{"compound": "CoIrNiSi6", "space_group": "I4mm, no. 107", "system": "at 6 GPa", "method": "DFT (PBEsol)", "V/N [Å3/atom]": 13.1}
{"compound": "W5Mo2", "space_group": "Fmmm", "system": "+0.75% biaxial strain in the (100) plane", "method": "EAM (force field)", "V/N [Å3/atom]": 16.0}
{"compound": "NiSi (nickel monosilicide)", "space_group": "Pmmn, no. 59", "system": "-0.75% biaxial strain in the (001) plane", "method": "DFT (PBE)", "V/N [Å3/atom]": 11.6, "measured": "unstrained NiSi (Pnma): volume 12.09 Å³/atom (diffraction)"}
{"compound": "In5AlN6", "space_group": "P-4m2", "system": "+2.25% biaxial strain in the (001) plane", "method": "DFT (PBEsol)", "V/N [Å3/atom]": 14.7}
{"compound": "6H-silicon carbide", "space_group": "P6_3mc, no. 186", "system": "started as P63mc (form 2)", "method": "SevenNet-0 (machine-learned potential)", "V/N [Å3/atom]": 10.5, "measured": "volume 10.36 Å³/atom (6-layer polytype, diffraction)"}
{"compound": "CoHO2", "space_group": "Pnnm, no. 58", "method": "r2SCAN meta-GGA", "V/N [Å3/atom]": 6.8, "measured": "CoHO2 (P63/mmc): volume 7.77 Å³/atom (diffraction)"}
{"compound": "MoN2W", "space_group": "Cc, no. 9", "system": "-3% biaxial strain in the (001) plane", "method": "SevenNet-0 (machine-learned potential)", "V/N [Å3/atom]": 9.9}
{"compound": "ScAlO3", "space_group": "R3m", "method": "PET-MAD-S 1.6 (machine-learned potential)", "V/N [Å3/atom]": 10.4, "measured": "ScAlO3 (Pnma): volume 9.30 Å³/atom (293 K, diffraction)"}
{"compound": "Co2NiSi6", "space_group": "Cmcm, no. 63", "method": "DFT (PBEsol)", "V/N [Å3/atom]": 12.6}
{"compound": "GePd3Si2Ti3", "space_group": "P-62m, no. 189", "method": "DFT (PBE)", "V/N [Å3/atom]": 15.3}
{"compound": "S3SeWZr", "space_group": "P3m1, no. 156", "system": "-1.2% biaxial strain in the (0001) plane", "method": "GFN1-xTB (tight binding)", "remark": "doubtful: it relaxed to a cell whose proportions differ from the given one's by over 8%", "V/N [Å3/atom]": 19.0}
{"compound": "InTe (indium monotelluride)", "space_group": "I4/mcm, no. 140", "system": "+2% biaxial strain in the (001) plane", "method": "DFT-LDA", "V/N [Å3/atom]": 30.5, "measured": "unstrained InTe (Fm-3m): volume 29.22 Å³/atom (diffraction)"}
{"compound": "Au2In3Pd", "space_group": "Cmmm, no. 65", "method": "DFT (PBEsol)", "V/N [Å3/atom]": 21.0}
{"compound": "anti-NiAs-type niobium mononitride", "method": "TPSS", "V/N [Å3/atom]": 11.1, "measured": "volume 10.55 Å³/atom (diffraction)"}
{"compound": "K2ZrMoSe6", "space_group": "P4/mmm", "system": "at 6 GPa", "method": "SCAN", "V/N [Å3/atom]": 24.9}
{"compound": "CuIn2", "space_group": "Cmmm, no. 65", "method": "PET-MAD-S 1.6 (machine-learned potential)", "V/N [Å3/atom]": 20.7}